DFT results

Compound  Symmetry  Theory  Remark  Result  expt.
VPdCuP2  No. 62  r2SCAN+rVV10  the magnetic order is undecided  largest atomic moment 0.58 μB; magnetisation 0.10 T; size of the spin polarisation at Fermi level 27 %; lead of parallel spins over the best other order 2 meV per magnetic atom  -
CrB-type MnB  -  DFT-r2SCAN  -  largest atomic moment 2.16 μB; magnetisation 1.46 T; size of the spin polarisation at Fermi level 8 %; lead of parallel spins over the best other order 5 meV per magnetic atom  saturation moment per atom = 0.77 μB (10 K, vibrating-sample magnetometry)
CsMgMnBi2  No. 119  DFT-r2SCAN  -  largest atomic moment 4.32 μB; magnetisation 0.27 T; size of the spin polarisation at Fermi level 100 %; lead of parallel spins over the best other order 36 meV per magnetic atom  -
Mn3CuPo4  No. 111  DFT-r2SCAN  the magnetic order is undecided  largest atomic moment 4.23 μB; magnetisation 0.19 T; size of the spin polarisation at Fermi level 90 %; lead of parallel spins over the best other order -126 meV per magnetic atom  -
Cu2ZrGeO6  No. 13  DFT-r2SCAN  -  largest atomic moment 0.57 μB; magnetisation 0.00 T; lead of parallel spins over the best other order -64 meV per magnetic atom  -
Cu4FeAl3O8  R-3m  r2SCAN+U  -  largest atomic moment 3.98 μB; magnetisation 0.00 T; lead of parallel spins over the best other order -11 meV per magnetic atom  -
Nb2Se5  No. 166  r2SCAN+rVV10  the magnetic order is undecided  largest atomic moment 0.25 μB; magnetisation 0.03 T; size of the spin polarisation at Fermi level 3 %; lead of parallel spins over the best other order 0.0 meV per magnetic atom  -
V3Cu2  No. 139  DFT-r2SCAN  -  largest atomic moment 1.24 μB; magnetisation 0.00 T; size of the spin polarisation at Fermi level 0.00 %; lead of parallel spins over the best other order -35.5 meV per magnetic atom  -
HfTi2O5  Cc  r2SCAN+U  -  largest atomic moment 0.67 μB; magnetisation 0.00 T; lead of parallel spins over the best other order -14 meV per magnetic atom  -
Mo(N3)3  No. 221  DFT-r2SCAN  -  largest atomic moment 1.07 μB; magnetisation 0.00 T; lead of parallel spins over the best other order -315 meV per magnetic atom  -
cubic perovskite SrCoO3  -  DFT-r2SCAN  -  largest atomic moment 2.28 μB; magnetisation 0.64 T; size of the spin polarisation at Fermi level 62 %; lead of parallel spins over the best other order 35 meV per magnetic atom  ordered moment = 2.5 μB (cubic perovskite, single crystal, for Co, high-pressure synthesis), saturation moment per atom = 0.5 μB (cubic perovskite)
NiPd2Cd  P4/mmm  DFT-PBEsol  -  largest atomic moment 0.61 μB; magnetisation 0.17 T; size of the spin polarisation at Fermi level 60 %; lead of parallel spins over the best other order 18 meV per magnetic atom  -
MnWO4  No. 109  r2SCAN+U  -  largest atomic moment 4.06 μB; magnetisation 0.00 T; lead of parallel spins over the best other order -11.7 meV per magnetic atom  MnWO4 (P2/c): ordered moment = 4.6 μB (for Mn, at a low temperature, by neutron powder diffraction, on a polycrystal)
LiMnOs3  No. 164  DFT-r2SCAN  the magnetic order is undecided  largest atomic moment 3.82 μB; magnetisation 0.00 T; size of the spin polarisation at Fermi level 0.00 %; lead of parallel spins over the best other order -53 meV per magnetic atom  -
MoGe3P5  No. 129  r2SCAN+rVV10  -  largest atomic moment 0.41 μB; magnetisation 0.00 T; size of the spin polarisation at Fermi level 0.00 %; lead of parallel spins over the best other order -5 meV per magnetic atom  -
Ti4CrC3  No. 57  DFT-r2SCAN  -  largest atomic moment 3.67 μB; magnetisation 0.00 T; size of the spin polarisation at Fermi level 0.00 %; lead of parallel spins over the best other order -279 meV per magnetic atom  -
Mg7ZnCo8N8  No. 115  DFT-r2SCAN  -  largest atomic moment 1.41 μB; magnetisation 0.00 T; size of the spin polarisation at Fermi level 0.00 %; lead of parallel spins over the best other order -93 meV per magnetic atom  -
CsBi5Fe6O17  C2  r2SCAN+rVV10  -  largest atomic moment 3.58 μB; magnetisation 0.00 T; lead of parallel spins over the best other order -325 meV per magnetic atom  -
Co3Ni7  C2/m  DFT-r2SCAN  -  largest atomic moment 2.05 μB; magnetisation 1.19 T; size of the spin polarisation at Fermi level 70 %; lead of parallel spins over the best other order 68 meV per magnetic atom  -
LaCuO3  No. 167  DFT-HSE06  -  largest atomic moment 0.99 μB; magnetisation 0.00 T  -
Cr15Ga  Pm-3m  DFT-r2SCAN  -  largest atomic moment 2.56 μB; magnetisation 0.17 T; size of the spin polarisation at Fermi level 30 %  -
HfCuAg2  No. 129  DFT-r2SCAN  the magnetic order is undecided  largest atomic moment 0.12 μB; magnetisation 0.02 T; size of the spin polarisation at Fermi level 7 %  -
Mn3Se2S  No. 164  r2SCAN+rVV10  -  largest atomic moment 4.33 μB; magnetisation 0.00 T; lead of parallel spins over the best other order -110 meV per magnetic atom  -
ZnSc2CrO6  No. 2  r2SCAN+U  the magnetic order is undecided  largest atomic moment 1.52 μB; magnetisation 0.19 T; lead of parallel spins over the best other order 0.0 meV per magnetic atom  -